First-principles data

[r2SCAN+U] Magnéli phase Ti6O11: V/N = 10.7 Å^3/atom [measured: volume 10.57 Å³/atom (diffraction)]
[r2SCAN] delafossite LuAgO2: V/N = 15.6 Å^3/atom
[r2SCAN] Rh4BeSi2 in Pnma: V/N = 12.8 Å^3/atom
[r2SCAN] ScNb2CN2 in P-3m1: V/N = 11.1 Å^3/atom
[r2SCAN] Li3Be3As2P in Cmme: V/N = 14.0 Å^3/atom
[r2SCAN+rVV10] Ag2PbSe3 in Cmc2_1: V/N = 28.4 Å^3/atom
[r2SCAN] LiTlMg4Zn2O8 in I4/mmm: V/N = 10.0 Å^3/atom
[r2SCAN] InTe in Pnnm: V/N = 33.3 Å^3/atom [measured: InTe (Fm-3m): volume 29.22 Å³/atom (diffraction)]
[r2SCANh] ordered BaZr0.75Ti0.25O3 in I4mm: V/N = 14.2 Å^3/atom
[r2SCAN] Sc5O7 in C2/m: V/N = 10.9 Å^3/atom
[r2SCANh] BeCdAs4 in F222: V/N = 21.4 Å^3/atom
[r2SCAN] Zr2Mo3Ge4 in P2_1/c: V/N = 16.6 Å^3/atom